Simulation summary

Within PBE, manganese phosphide (MnP) [P2<sub>1</sub>3] is found to have an incompressibility of 173 GPa. As measured, MnP (MnP-type orthorhombic, Pnma) has a bulk modulus of 116 GPa (high-pressure diffraction).
ScRu<sub>2</sub>Si<sub>2</sub> [Pbcm] (spin-restricted) was studied in r2SCAN, where its incompressibility equals 199 GPa.
Within r2SCAN, pyrite-type Ir<sub>3</sub>Te<sub>8</sub> [R-3] is found to have an incompressibility of 75 GPa.
WRhB [Pnma] was studied in PBE, where its incompressibility equals 314 GPa.